Computed values

Co2LiGe (#225) was studied in DFT-PBE, where its E_form equals -0.21 eV per atom.
Within DFT (r2SCAN), RhSrO3 (#74) is found to have an E_form of -1.83 eV per atom.
CuSiNS (#29) was studied in DFT-PBE, where its E_form equals -0.59 eV per atom.
IrOs3Zr2 (#194) was studied in DFT-PBE, where its E_form equals -0.48 eV per atom.
BaPb2F6 (P3) was studied in HSEsol, where its E_form equals -2.91 eV per atom.
Within DFT-PBE, La5Ru2Tl (I4/mcm) is found to have an E_form of -0.32 eV per atom.
Within r2SCAN+U, MnMgLi2F6 (#146) is found to have an E_form of -3.29 eV per atom.
Ho4Ni3Bi4 (P-43m) was studied in DFT-PBE, where its E_form equals -0.69 eV per atom.
Within r2SCAN+U, V2CoCaO5 (#20) is found to have an E_form of -2.43 eV per atom.
Within r2SCAN+U+rVV10, TcMnCl5 (#12) is found to have an E_form of -1.19 eV per atom.
D1a Ni4Mo was studied in DFT (r2SCAN), where its E_form equals -0.04 eV per atom.
Within DFT (r2SCAN), ZnLiF3 (#62) is found to have an E_form of -2.79 eV per atom.
AuCu3-type Pb3La was studied in DFT-PBE, where its E_form equals -0.44 eV per atom. In experiments on it, the formation enthalpy is -229.3 kJ/mol (300 K, direct isoperibol calorimetry).
CeSrF6 (#11) (no spin) was studied in DFT (r2SCAN), where its E_form equals -4.12 eV per atom.
Within r2SCAN+rVV10, TlRbSe2 (#166) is found to have an E_form of -0.70 eV per atom.
LuAsTe (#62) was studied in DFT (r2SCAN), where its E_form equals -1.21 eV per atom.
PbBa3O5 (#123) was studied in r2SCANh, where its E_form equals -2.30 eV per atom.
YbCN3H3 (#176) was studied in DFT-PBE, where its E_form equals -0.49 eV per atom.
Within r2SCANh, CrInRbF4 (#8) is found to have an E_form of -2.53 eV per atom.
CsCuF5 (Cmc21) was studied in DFT (r2SCAN), where its E_form equals -1.89 eV per atom.
Within DFT (r2SCAN), BeAl3ZrN5 (R3m) is found to have an E_form of -1.54 eV per atom.
CdRu3Lu2 (#194) was studied in DFT (r2SCAN), where its E_form equals -0.25 eV per atom.
lithium orthothiostannate (Li4SnS4) (#137) was studied in DFT (r2SCAN), where its E_form equals -1.19 eV per atom.
Within DFT-PBE, LiB5S2 (#97) is found to have an E_form of -0.31 eV per atom.
Within DFT (r2SCAN), AlCaSi (#12) is found to have an E_form of -0.40 eV per atom.
Within DFT (r2SCAN), SnCu4P10 (#160) is found to have an E_form of -0.18 eV per atom.
FeNa2IO6 (#146) was studied in DFT (r2SCAN), where its E_form equals -1.25 eV per atom.
Within r2SCAN+U+rVV10, FeAgCl6 (#11) is found to have an E_form of -0.60 eV per atom.
Within DFT (r2SCAN), ScLaSe3 (#63) is found to have an E_form of -2.17 eV per atom.
Mn2RbI5 (#5) was studied in DFT (r2SCAN), where its E_form equals -1.03 eV per atom.
Tl3CdBa2 (#156) was studied in DFT (r2SCAN), where its E_form equals -0.47 eV per atom.
Within DFT-PBE, L21 GaNbCo2 is found to have an E_form of -0.33 eV per atom.